GGA-PBEsol run on β-NaS, (11-20) in-plane biaxial strain of -3% finished: mean atomic volume = 21 Å3/atom [lab value: unstrained NaS (R-3m): volume 26.23 Å³/atom (diffraction)]
r²SCAN+rVV10 run on CdZrO2Br2 in P4mm finished: electron effective mass m* = 0.42 m₀
GGA-PBE run on hafnium zirconium selenide HfZrSe4 in I4_1/a finished: directionally averaged hole effective mass (harmonic mean) = 0.342 m₀
WC run on magnesium zinc oxide MgZnO2 in R3m, (0001) in-plane biaxial strain of +0.5% finished: lowest zone-center optical phonon frequency (negative if imaginary) = 113.3 1/cm